Calculated properties

Within PET-OMat-S (machine-learned potential), Zn2BaSi in No. 194 (remark: without LO-TO splitting) is found to have an ω_max(Γ) of 205 cm-1. Within PET-OMat-S (machine-learned potential), InCu2AuCo2 in No. 156 (remark: without LO-TO splitting) is found to have an ω_max(Γ) of 223 cm-1. Within SevenNet-0 (machine-learned potential), PbWO4 in I41/amd (remark: without LO-TO splitting) is found to have an ω_max(Γ) of 895 cm-1. In the lab, PbWO4 (scheelite, I41/a) shows a highest zone-centre phonon of 906 cm⁻¹ (300 K, Raman scattering). TiNbSe4 in C2/m was studied in SevenNet-0 (machine-learned potential) (remark: without LO-TO splitting), where its ω_max(Γ) equals 282 cm-1. W5V2 in No. 12 was studied in MACE-MPA-0 (machine-learned potential) (remark: without LO-TO splitting), where its ω_max(Γ) equals 279 cm-1. Ag4Pt3Sr2 in No. 69 was studied in MACE-MPA-0 (machine-learned potential) (remark: without LO-TO splitting), where its ω_max(Γ) equals 172 cm-1. Within rVV10, CH3N3O2Se in P-1 (remark: without LO-TO splitting) is found to have an ω_max(Γ) of 3096 cm-1. Cu2CeAg in No. 194 was studied in MACE-MPA-0 (machine-learned potential) (remark: without LO-TO splitting), where its ω_max(Γ) equals 143 cm-1. Co3NiPt2 in No. 12 was studied in PET-OMat-S (machine-learned potential) (remark: without LO-TO splitting), where its ω_max(Γ) equals 262 cm-1. Sc3Zn2In in P4/mmm was studied in BEEF-vdW (remark: without LO-TO splitting), where its ω_max(Γ) equals 205 cm-1. Within PET-OMAD-S (machine-learned potential), Sr2IrPt3In4 in P-4m2 (remark: without LO-TO splitting) is found to have an ω_max(Γ) of 197 cm-1. Within PET-OMat-S (machine-learned potential), Ga2Fe3Ti in No. 123 (remark: without LO-TO splitting) is found to have an ω_max(Γ) of 296 cm-1.